Calculated properties

Q: What does MACE-MPA-0 (machine-learned potential) give for scandium(III) nitride in #225 (-2% uniaxial strain along [111])?
A: The mean atomic volume is 11.4 Å^3/atom.
Measurements on unstrained ScN (Fm-3m) find a volume of 10.94 Å³/atom (diffraction).

Task: estimate the AM05 result for Nb2TaCP2 in #8.
Answer: mean atomic volume 14.2 Å^3/atom

Task: estimate the SCAN result for TiWO4 in #119 (-2% biaxial strain in the (001) plane).
Answer: computed band gap 0.00 eV

Q: What does DFT-r2SCAN give for Ag2KAsO4 in #121?
A: The mean atomic volume is 15.3 Å^3/atom.
When it is measured, the volume is 15.42 Å³/atom (293 K, diffraction).

Task: estimate the DFT-PBE result for Ga5Ca in #216 (at 0.5 GPa).
Answer: DOS(E_F) 0.596 states/eV per atom

Q: What does DFT-PBE give for barium monosulfide in #194 (started as NiAs type)?
A: The ρ_calc is 4.177 g cm⁻³, the mean NN distance is 3.233 Å, the cell length a is 4.456 Å, the c is 7.832 Å and the min. NN distance for Ba is 3.233 Å.
In the lab, BaS (Fm-3m) shows a density of 4.25 g/cm³ (given as specific gravity).

Task: estimate the DFT-PBE result for magnesium telluride in #216.
Answer: G_H 12.52 GPa, Young's modulus E in the Hill approximation 33.46 GPa, elastic tensor component C11 44.38 GPa, elastic tensor component C12 29.07 GPa and elastic tensor component C44 17.40 GPa

Q: What does PET-OMat-S (machine-learned potential) give for coesite (silicon(IV) oxide) in #15 (+1.5% biaxial strain in the (001) plane)?
A: The mean atomic volume is 12.1 Å^3/atom.
Experimentally, unstrained SiO2 (C2/c) has a volume of 11.38 Å³/atom (diffraction).